Formula & Symmetry & Case & measured & Functional & Remark & Result \\
\hline
AgMgBaGe$_2$ & I$\bar{4}$m2 & - & - & HSE & - & calculated band gap 0.0 eV \\
NiRhCaSi$_2$ & I$\bar{4}$m2 & - & - & SevenNet-l3i5 (machine-learned potential) & - & elastic constant C44 49.10 GPa; Poisson's ratio (Hill average) 0.321; longitudinal speed of sound in a polycrystal 5.739 km/s; transverse speed of sound in a polycrystal 2.947 km/s; elastic Debye temperature 388.0 K \\
titanium dioxide-II & Pbcn & +1.8% shear deformation between [001] and [100] & - & GGA-PBEsol & - & energy relative to the unstrained cell 1.241 meV/atom; shear stress 2.177 GPa \\
boron triiodide & P6$_3$/m & - & volume 38.48 Å³/atom (diffraction) & DFT-LDA & - & volume 34 Å³/atom \\
BaBe2N2 & I4/mcm & - & - & PET-OMAD-S (machine-learned potential) & - & volume 13 Å³/atom \\
Li2AgZn & P4/mmm, #123 & under 6 GPa & - & PET-OMat-S (machine-learned potential) & without LO-TO splitting & highest zone-center phonon 422 cm-1 \\
gallium(II) sulfide & R$\bar{3}$m & +3.38% shear deformation between [1$\bar{1}$00] and [0001] & - & DFT-LDA & - & energy relative to the unstrained cell 0.769 meV/atom; shear stress 0.321 GPa \\
Y2InCu3O6 & C2/m & - & - & r²SCAN & - & highest zone-centre vibration of the computed cell 673.1 cm⁻¹; energy of mixing from YCuO2 and InCuO2 in the R-3m structure 22.80 meV/atom \\
Mg2CdZnSe4 & Cm & -1.6% biaxial strain in the (001) plane & - & GGA-PBEsol & without LO-TO splitting & highest zone-center phonon 304 cm-1 \\
PbSrO$_2$ & Pmc2$_1$ & - & - & rVV10 & - & hole mass (harmonic mean over directions) 0.305 m_e; highest zone-centre vibration of the computed cell 290.1 cm⁻¹ \\
RuCuAl6 & Cmmm & - & - & r²SCAN & - & resistivity at 300 K 14 μΩ cm \\
Mo$_5$Ta$_3$ & P$\bar{4}$m2 & - & - & GGA-PBEsol & without LO-TO splitting & highest zone-center phonon 252 cm-1 \\